Computed values

compound; symmetry; case; observed; functional; result
CoNiGeSi; Pmc21; -4.5% uniaxial strain along [100]; -; DFT (PBEsol); "lattice constant a 3.082 Å; lattice constant b 5.896 Å; lattice constant c 5.337 Å; density 7.478 g/cm³; mean distance to the nearest neighbour 2.285 Å; shortest distance from Co to its first shell of neighbours 2.294 Å"
BePbAs2; R3m; -; -; DFT (PBE); "lattice constant a 4.059 Å; lattice constant c 20.29 Å; density 6.300 g/cm³; mean distance to the nearest neighbour 2.428 Å; shortest distance from Be to its first shell of neighbours 2.314 Å; longest distance from Be to its first shell of neighbours 2.369 Å"
GaSc3O6; R3; -0.5% biaxial strain in the (0001) plane; -; DFT (r2SCAN); "lattice constant a 5.236 Å; lattice constant c 14.13 Å; density 4.463 g/cm³; mean distance to the nearest neighbour 2.011 Å; shortest distance from Ga to its first shell of neighbours 1.958 Å; longest distance from Ga to its first shell of neighbours 2.092 Å"
zinc metasilicate; Ibam; -0.5% axial strain in the [010] direction; unstrained ZnSiO3 (ilmenite, R-3): density = 5.253 g/cm³ (X-ray density, powder X-ray diffraction); DFT (PBEsol); "lattice constant a 9.405 Å; lattice constant b 10.86 Å; lattice constant c 5.502 Å; density 3.343 g/cm³; mean distance to the nearest neighbour 1.691 Å; shortest distance from O to its first shell of neighbours 1.628 Å"
Ti3Ni3Ga2B; Amm2; +1% biaxial strain in the (001) plane; -; DFT (PBEsol); "lattice constant a 3.013 Å; lattice constant b 11.61 Å; lattice constant c 6.553 Å; density 6.809 g/cm³; mean distance to the nearest neighbour 2.323 Å; shortest distance from Ga to its first shell of neighbours 2.439 Å"
NbPtTe4; P2/m; -; -; PBE+D3(BJ); "lattice constant a 5.761 Å; lattice constant b 3.819 Å; lattice constant c 7.009 Å; density 8.600 g/cm³; mean distance to the nearest neighbour 2.733 Å; β of the conventional cell 91.39 °"
PbZrNSb; P3m1; -; -; DFT (PBE); "lattice constant a 3.505 Å; lattice constant c 9.137 Å; density 7.417 g/cm³; mean distance to the nearest neighbour 2.482 Å"
AlB2-type hafnium diboride; P6/mmm; +1.6% axial strain in the [0001] direction; "unstrained HfB2 (P6/mmm): a = 3.142, c = 3.476 Å; unstrained HfB2 (hexagonal, P6/mmm): density = 11.2 g/cm³ (theoretical density)"; DFT (r2SCAN); "lattice constant a 3.125 Å; lattice constant c 3.533 Å; density 11.12 g/cm³; mean distance to the nearest neighbour 2.045 Å; shortest distance from Hf to its first shell of neighbours 2.525 Å; longest distance from Hf to its first shell of neighbours 2.525 Å"
AlBP2; C2/m; -; -; rev-vdW-DF2; "lattice constant a 24.07 Å; lattice constant b 3.379 Å; lattice constant c 6.028 Å; density 2.738 g/cm³; mean distance to the nearest neighbour 2.036 Å; β of the conventional cell 99.27 °"
Ga3AlB2N6; Cm; at p = 5 GPa; -; DFT (r2SCAN); "lattice constant a 11.04 Å; lattice constant b 2.959 Å; lattice constant c 6.960 Å; density 5.170 g/cm³; mean distance to the nearest neighbour 1.690 Å; shortest distance from Al to its first shell of neighbours 1.776 Å"
SiGe9; Imm2; -1% biaxial strain in the (100) plane; -; DFT (PBEsol); "lattice constant a 4.030 Å; lattice constant b 19.81 Å; lattice constant c 5.592 Å; density 5.072 g/cm³; mean distance to the nearest neighbour 2.424 Å; shortest distance from Si to its first shell of neighbours 2.392 Å"
Tm2MnB4; Ibam; -; -; DFT (PBE); "lattice constant a 8.009 Å; lattice constant b 10.04 Å; lattice constant c 5.143 Å"
TiVC2; P4/mmm; -; -; DFT (PBEsol); "lattice constant a 2.973 Å; lattice constant c 4.195 Å; density 5.500 g/cm³; mean distance to the nearest neighbour 2.097 Å"
Ce2HfO6; Immm; -; -; DFT (PBEsol); "lattice constant a 3.745 Å; lattice constant b 5.275 Å; lattice constant c 11.14 Å; density 8.371 g/cm³; mean distance to the nearest neighbour 2.225 Å; shortest distance from O to its first shell of neighbours 2.185 Å"
TaNb3Bi4; Pmm2; +1% uniaxial strain along [001]; -; DFT (PBE); "lattice constant a 3.827 Å; lattice constant b 3.847 Å; lattice constant c 12.70 Å; density 11.51 g/cm³; mean distance to the nearest neighbour 2.891 Å; shortest distance from Bi to its first shell of neighbours 2.887 Å"
bismuth ferrite; P4mm; under biaxial strain of -1.6% in the (001) plane; unstrained BiFeO3 (R3c): density = 8.31 g/cm³ (polycrystal, pycnometer); rev-vdW-DF2; "lattice constant a 3.655 Å; lattice constant c 4.842 Å; density 8.030 g/cm³; mean distance to the nearest neighbour 1.991 Å; shortest distance from Fe to its first shell of neighbours 1.863 Å; longest distance from Fe to its first shell of neighbours 1.953 Å"